First-principles data

r²SCAN gives a (101)-oriented surface of double perovskite Sr₂MgReO₆ (terminated by Mg over O) an E_vac − E_F of 2.47 eV. r²SCAN predicts that the (10-10) surface of SrPdAu4 (space group P-6m2) (ending in Au over 2 Au) has an E_vac − E_F of 4.99 eV. r²SCAN gives a (112̄0)-oriented surface of Ca₅Ir₃O₁₂ (space group No. 189) (terminated by 2 Ca over 2 O and O) an E_vac − E_F of 2.42 eV. r²SCAN predicts that a (100)-oriented surface of titanium mononitride (terminated by TiN over TiN) has an E_vac − E_F of 2.75 eV. When TiN (Fm-3m) is measured, the work function is 4.7 eV. r²SCAN gives the (001) surface of YMn8Fe4 (space group Cm) (ending in 2 Fe over Y) an E_vac − E_F of 3.38 eV. r²SCAN gives a (100)-oriented surface of caesium (space group No. 225) (terminated by Cs over Cs) an E_vac − E_F of 1.97 eV. When Cs (Im-3m) is measured, the work function is 1.9 eV (photoelectric). r²SCAN predicts that the (10-10) surface of BaMg6Ag4 (space group P-6m2) (ending in 2 Mg over Ag) has an E_vac − E_F of 3.32 eV. r²SCAN gives a (100)-oriented surface of DyCoGa₅ (space group No. 123) (terminated by half a plane of Ga over DyCoGa₂) an E_vac − E_F of 4.38 eV. r²SCAN predicts that the (101) surface of MnCoGa (space group I4mm) (ending in Mn over Ga) has an E_vac − E_F of 3.87 eV. r²SCAN predicts that a (101)-oriented surface of AgCuHgSnS₄ (space group No. 82) (terminated by Hg over S) has an E_vac − E_F of 5.15 eV. r²SCAN predicts that a (0001)-oriented surface of dimolybdenum nitride (space group No. 194) (terminated by half a plane of N over Mo) has an E_vac − E_F of 5.57 eV. Experimentally, Mo2N (phase not stated) has a work function of 5.33 eV. r²SCAN predicts that a (100)-oriented surface of Co₄Al₃Si (space group No. 123) (terminated by 4 Co over Al₃Si) has an E_vac − E_F of 4.25 eV. r²SCAN gives a (011)-oriented surface of HfFeSi₂ (space group No. 71) (terminated by Si over Fe) an E_vac − E_F of 4.43 eV. r²SCAN gives a (010)-oriented surface of Fe₅Ga₃ (space group No. 65) (terminated by half a plane of Ga over Fe₃Ga) an E_vac − E_F of 4.28 eV. r²SCAN gives the (100) surface of CrP (space group Pnma) (ending in P over Cr) an E_vac − E_F of 5.45 eV. r²SCAN gives a (0001)-oriented surface of Zr₅Al₃C (space group No. 193) (terminated by Zr₂C over Zr₃Al₃) an E_vac − E_F of 2.95 eV. r²SCAN gives a (100)-oriented surface of HfIn (space group No. 123) (terminated by half a plane of In over Hf) an E_vac − E_F of 4.19 eV. r²SCAN predicts that a (101̄1)-oriented surface of CoNb₃S₆ (space group No. 182) (terminated by S over Nb, S, S, Nb, S and Co) has an E_vac − E_F of 4.51 eV. r²SCAN predicts that the (10-11) surface of SrLaPd4In2 (space group P-6m2) (ending in In over La) has an E_vac − E_F of 3.20 eV. r²SCAN+rVV10 gives a (001)-oriented surface of tungsten telluride (space group No. 31) (terminated by Te over Te and W) an E_vac − E_F of 4.66 eV. In the lab, it shows a work function of 4.9 eV ((001) face, laser ARPES). r²SCAN gives the (0001) surface of LaRhSn (space group P-62m) (ending in Rh2Sn3 over La3Rh) an E_vac − E_F of 4.79 eV. r²SCAN predicts that a (103)-oriented surface of SrTiPt₂Al (space group No. 119) (terminated by Ti over Pt) has an E_vac − E_F of 3.27 eV. r²SCAN gives a (101̄0)-oriented surface of TmNi₂Al₃ (space group No. 191) (terminated by 2 Al over Ni) an E_vac − E_F of 4.60 eV. r²SCAN gives a (001)-oriented surface of Ca₆Ga₂O (space group No. 14) (terminated by Ca over 2 Ga) an E_vac − E_F of 2.67 eV.